DFT results

Formula & Symmetry & Method & Electron-phonon resistivity at 300 K [micro-ohm cm] & experiment \\
\hline
HfGe & Cmcm & r2SCAN & 26.3 & HfGe (Pnma): resistivity 160 μΩ cm (polycrystal, 293 K, four-probe) \\
InAu & P6₃/mmc & PBEsol & 10.7 & - \\
Ti₂B₂C & P6₃/mmc & r2SCAN & 8.9 & - \\
Tl₂CdLi₂Na & P4/mmm & r2SCAN & 17.4 & - \\
AlPd₂Li & I4/mmm & PBEsol & 4.0 & - \\
AcNi4Ge & P-6m2 & r2SCAN & 23.8 & - \\
Ru₂TaTi & Fm-3m & PBEsol & 38.0 & - \\
Zr₂N & P4₂/mnm & PBEsol & 22.6 & - \\
In₂Na & Cmcm & r2SCAN & 47.1 & - \\
AlB2-type LuB2 & P6/mmm & r2SCAN & 10.2 & - \\
AuTi₂N MAX phase & - & PBEsol & 25.9 & - \\
InRh₂Lu & Fm-3m & r2SCAN & 10.7 & - \\
η-Ti₃N₂ & - & r2SCAN & 41.7 & - \\
Cu₄PdLi & P4/mmm & r2SCAN & 4.4 & - \\
Os₂CaP₂ & I4/mmm & PBEsol & 21.2 & - \\
Pb₃PdBa & I4mm & r2SCAN & 28.8 & - \\
Be₈Cu₇Rh & Pm-3m & r2SCAN & 9.8 & - \\
AlZnPd₂ & P4/mmm & r2SCAN & 9.2 & - \\
NbGeSb & P4/nmm & PBEsol & 35.2 & - \\
Cu₂PrSi₂ & I4/mmm & r2SCAN & 10.1 & - \\
SnThPo & I4/mmm & r2SCAN & 28.6 & - \\
InBi & P4/nmm & r2SCAN & 48.0 & resistivity 100 μΩ cm \\
Lu2PI2 & P-3m1 & PBEsol & 26.9 & - \\
Zr₃YN₄ & Pm-3m & PBEsol & 13.3 & - \\
Ag₂Pd₂Li & R-3m & r2SCAN & 3.8 & - \\
CoThC₂ & Amm2 & r2SCAN & 75.5 & - \\
Ag₂Li & I4/mmm & r2SCAN & 4.4 & - \\
rock-salt scandium phosphide & Fm-3m & PBEsol & 12.1 & - \\
SnInPt & F-43m & PBEsol & 7.8 & - \\
TiSiAs & P4/nmm & r2SCAN & 22.3 & - \\
shandite-type Ni3Sn2S2 & R-3m & r2SCAN & 36.1 & resistivity 40 μΩ cm (polycrystal, 98% dense, 300 K, Linseis LSR3-800) \\
PdCaH₂ & P4/mmm & PBEsol & 7.6 & - \\